{"formula": "intermetallic VAgAu", "sg": "Cm", "case": "1/1 superlattice", "xc": "HSE06", "remark": "doubtful: it includes the strain energy of another functional's geometry", "ΔHf [eV atom⁻¹]": 0.16}
{"formula": "zircon (ZrSiO4)", "xc": "HSE06", "cell volume per atom [Å3/atom]": 10.9, "experimental value": "volume 10.94 Å³/atom (diffraction)"}